First-principles data

Within r²SCAN, ordered Ge$_{0.5}$Si$_{2.5}$N$_4$ (space group I$\bar{4}$, No. 82) (remark: without LO-TO splitting) is found to have a highest-frequency Γ mode without LO–TO splitting of 956 cm⁻¹.

Within HSE06@PBE, In3GaSe2S2 (space group P3m1) (-3% biaxial strain in the (0001) plane) is found to have a theoretical bandgap of 1.83 eV.

Within PET-OMAD-S (machine-learned potential), ordered Ga$_{0.5}$Al$_{1.5}$O$_3$ (space group Pm, No. 6) ((001) biaxial strain, ε = +0.8%) is found to have a volume per atom of 9.6 A^3/atom.

Ca$_2$ZnN$_2$ (space group I4/mmm, No. 139) (+2.4% uniaxial deformation along [110]) was studied in PBE, where its lowest Γ-point phonon frequency excluding acoustic modes (imaginary reported as negative) equals 136.5 cm⁻¹.

Within PBE, Y$_3$NiB$_5$C$_2$ (space group Cmcm, No. 63) is found to have a net magnetization of 0.00 μB/atom.

ordered Hf$_{0.25}$Zr$_{0.75}$O$_2$ (space group P$\bar{4}$2m, No. 111) ((110) biaxial strain, ε = -3%) was studied in PET-OMat-S (machine-learned potential), where its energy relative to the unstrained structure equals 20.66 meV atom⁻¹ and its average of the two in-plane principal stresses (tension taken as positive) equals -4.382 GPa.

Within MACE-MPA-0 (machine-learned potential), CdHgSSe (space group P3m1, No. 156) (+0.8% uniaxial deformation along [0001]) is found to have a lowest Γ-point phonon frequency excluding acoustic modes (imaginary reported as negative) of 28.91 cm⁻¹.

Ba$_2$ZrTiO$_6$ (space group Fm$\bar{3}$m, No. 225) was studied in MACE-MPA-0 (machine-learned potential), where its total-energy difference E − E_P4/mmm equals -13.41 meV atom⁻¹.

Within PBE, Ta$_6$CAsN$_4$ (space group Pm, No. 6) is found to have a mean density of states in a window of roughly ±0.4 eV centred on E$_F$ of 0.209 states/eV per atom.

ordered Hf$_{0.5}$Ti$_{0.5}$O$_2$ (space group I$\bar{4}$m2, No. 119) (+1.5% biaxial (110) strain at constant perpendicular cell length) was studied in SCAN (remark: doubtful), where its hole effective mass m$_h$* harmonically averaged over directions equals 2.696 mₑ.

Within revPBE, Mg$_6$Se$_5$Te (space group P3m1, No. 156) is found to have a hole effective mass m$_h$* harmonically averaged over directions of 0.541 mₑ.

ordered Sn$_{0.6}$Ge$_{0.4}$ (space group P4/mbm, No. 127) was studied in revTPSS, where its volume per atom equals 23.1 A^3/atom.

Within PBE, Ag2Si2O5 (space group P2) is found to have a formation energy per atom of -1.83 eV/atom.

Within EAM (force field), CuAl (space group P$\bar{6}$m2, No. 187) (-0.75% uniaxial deformation along [0001]) is found to have a lowest Γ-point phonon frequency excluding acoustic modes (imaginary reported as negative) of 159.6 cm⁻¹.

Within SevenNet-0 (machine-learned potential), LiBiTi2O6 (space group R3) (-2% biaxial strain in the (0001) plane) is found to have an energy relative to the unstrained structure of 6.857 meV atom⁻¹ and an average of the two in-plane principal stresses (tension taken as positive) of -4.753 GPa.

ZrTa$_5$C$_6$ (space group P$\bar{3}$m1, No. 164) ((0001) biaxial strain, ε = -1%) was studied in r²SCAN, where its mean density of states in a window of roughly ±0.4 eV centred on E$_F$ equals 0.283 states/eV per atom, its energy relative to the unstrained structure equals 4.626 meV atom⁻¹ and its average of the two in-plane principal stresses (tension taken as positive) equals -6.559 GPa.

Within RPBE, Heusler MnRu$_2$Si (space group Fm$\bar{3}$m, No. 225) ((001) biaxial strain, ε = +3%) is found to have a net magnetization of 0.76 μB/atom.

Within HSE06@PBE, SrCdBiF (space group P4/nmm, No. 129) is found to have a theoretical bandgap of 1.10 eV.

Fe$_3$Sn (space group P6$_3$/mmc, No. 194) was studied in optB86b-vdW (remark: doubtful: it includes the strain energy of another functional's geometry), where its formation energy per atom equals 0.02 eV/atom.

HgZnSe2 (space group P3m1) (-0.8% biaxial strain in the (0001) plane) was studied in Stillinger-Weber (force field), where its energy relative to the unstrained structure equals 1.128 meV atom⁻¹ and its average of the two in-plane principal stresses (tension taken as positive) equals -0.903 GPa.

HfGeO$_4$ (space group Cmmm, No. 65) was studied in PBE (remark: doubtful), where its Poisson's ratio ν$_H$ in the Hill approximation equals 0.274 and its polycrystalline P-wave velocity equals 6.767 km s⁻¹.

Measurements on Sn (Fd-3m) find a bulk modulus of 43 GPa (diamond cubic (alpha)). alpha-Sn was studied in PBEsol, where its bulk elastic modulus equals 42 GPa.

Measurements on NbAs (Weyl semimetal phase, I41md) find a Debye temperature of 450 K (single crystal, calorimetric, thermal relaxation calorimetry). Within PBEsol, NbAs (space group P6$_3$/mmc, No. 194) is found to have a Debye temperature (elastic) of 448.9 K.

Within PBE, GeSn$_3$Si$_2$N$_8$ (space group C2, No. 5) ((001) biaxial strain, ε = +1.5%) is found to have a hole effective mass m$_h$* harmonically averaged over directions of 1.590 mₑ.

PbCd6HgSe8 (space group Pm) (+1.5% biaxial strain in the (001) plane, other dimensions held) was studied in PBEsol, where its energy relative to the unstrained structure equals 3.565 meV atom⁻¹ and its average of the two in-plane principal stresses (tension taken as positive) equals 1.441 GPa.

Within PET-MAD-S 1.6 (machine-learned potential), ordered Ta$_{0.5}$Nb$_{0.5}$Al$_3$ (space group C2/m, No. 12) ((001) biaxial strain, ε = +1.2%) is found to have an energy relative to the unstrained structure of 3.752 meV atom⁻¹ and an average of the two in-plane principal stresses (tension taken as positive) of 3.062 GPa.

ScPS$_4$ (space group I$\bar{4}$, No. 82) was studied in r²SCAN (remark: doubtful: it relaxed to a cell whose proportions differ from the given one's by over 8%), where its theoretical lowest direct bandgap equals 1.968 eV.

Within PBE, Ta$_2$NbWO$_8$ (space group C2/m, No. 12) (Immm atomic arrangement) is found to have a mean density of states in a window of roughly ±0.4 eV centred on E$_F$ of 0.453 states/eV per atom and a ΔE vs. C2/m order of -0.134 meV atom⁻¹.

NaScHf$_2$O$_6$ (space group Pmm2, No. 25) was studied in vdW-DF2, where its volume per atom equals 14.4 A^3/atom.

Experimentally, SiO2 (amorphous) has an electron mass of 0.5 m_e (film, tunnelling effective mass, thermally grown thin oxide, Fowler-Nordheim tunnelling). β-quartz SiO$_2$ (+1% uniaxial deformation along [1$\bar{1}$00]) was studied in GLLB-SC, where its electron band mass equals 0.57 mₑ.

B$_3$P$_2$As (space group I$\bar{4}$m2, No. 119) (-0.5% uniaxial deformation along [100]) was studied in LDA, where its volume per atom equals 11.9 A^3/atom.

Measurements on LiBr (Fm-3m) at ambient pressure find a volume of 20.81 Å³/atom (diffraction). rocksalt LiBr (at a pressure of 1 GPa) was studied in r²SCAN, where its volume per atom equals 19.7 A^3/atom.